Sr2LuWO6 (space group C2/m); MS1 (remark: doubtful: it includes the strain energy of another functional's geometry); heat of formation -2.91 eV per atom
Ta2VCu (space group P42/mmc); GGA-PBEsol; heat of formation 0.15 eV per atom
LaLuFe2O6 (space group R32); DFT-LDA (remark: doubtful: it includes the strain energy of another functional's geometry); heat of formation -2.57 eV per atom
Na2BeGeSe2S2 (space group C2); PET-MAD-S 1.6 (machine-learned potential); heat of formation -0.99 eV per atom
Ru3W2Ta4 (space group P-3m1); r2SCAN meta-GGA; heat of formation -0.16 eV per atom
AgCo2Zr2 (space group Immm); r2SCAN meta-GGA; heat of formation -0.13 eV per atom
Al4Au4Zr3Hf (space group Imm2); HSE06 hybrid DFT; heat of formation -0.68 eV per atom
MgK2BrClI2 (space group Immm); GGA-PBEsol; heat of formation -1.68 eV per atom
Ti3B2 (space group P4/mbm); HSE06 hybrid DFT; heat of formation -0.62 eV per atom
CuAuHgSiSe4 (space group I-4); BEEF-vdW; heat of formation -0.17 eV per atom
Cu3Pt (space group I4/mmm); HSE06 hybrid DFT; heat of formation -0.17 eV per atom; vs measured: Cu3Pt (Pm-3m): formation enthalpy = -43.19 kJ/mol (powder, direct synthesis calorimetry)
La4CS2 (space group Cmmm); GGA-PBEsol; heat of formation -1.30 eV per atom
AgK5O2Te (space group P4/mmm); MACE-MPA-0 (machine-learned potential); heat of formation -1.08 eV per atom
Pd2MgBa (space group R-3m); r2SCAN meta-GGA; heat of formation -0.58 eV per atom
SnZnAg2S4 (space group I-42m); DFT-LDA; heat of formation -0.45 eV per atom
Bi2SnAu3 (space group I4/mmm); r2SCAN meta-GGA; heat of formation -0.01 eV per atom
AgCu5Si (space group P4/mmm); PET-OMat-S (machine-learned potential); heat of formation 0.07 eV per atom
InTlRb2O4 (space group P2/m); DFT-LDA (remark: doubtful: it includes the strain energy of another functional's geometry); heat of formation -1.59 eV per atom
InAgY4 (space group P4/mmm); DFT-LDA; heat of formation -0.29 eV per atom
Ni2FeMgC (space group P4/mmm); GGA-PBEsol; heat of formation -0.13 eV per atom
Ag2Ni3Mg (space group P-3m1); PET-OMat-S (machine-learned potential); heat of formation 0.11 eV per atom
Tl3La3Se2STe3 (space group Cm); PET-OMat-S (machine-learned potential); heat of formation -1.32 eV per atom
Sr3AsP (space group Pmmn); HSE06 hybrid DFT; heat of formation -1.17 eV per atom
Au2TlRbI4 (space group I222); PBEsol+D3(BJ) (remark: doubtful: it includes the strain energy of another functional's geometry); heat of formation -0.66 eV per atom
ScAsO3 (space group R3m); r2SCAN+D3(BJ)-ATM; heat of formation -2.56 eV per atom
Cu2Lu2Sr2SeS5 (space group Cm); GGA-PBEsol; heat of formation -1.71 eV per atom
NbAlBa2O6 (space group P4/mmm); GGA-PBEsol; heat of formation -3.05 eV per atom
Cs2PbCl4Br2 (space group I4/mmm); MS-PBEl; heat of formation -1.29 eV per atom
Al2Cu2NiIrW2 (space group P-4m2); GGA-PBEsol; heat of formation -0.02 eV per atom
CdZrMg (space group P4/nmm); r2SCAN-L (remark: doubtful: it includes the strain energy of another functional's geometry); heat of formation -0.09 eV per atom
Pb4Se2STe (space group Cmmm); r2SCAN-L; heat of formation -0.63 eV per atom
NiAuHf2 (space group Amm2); DFT-LDA; heat of formation -0.48 eV per atom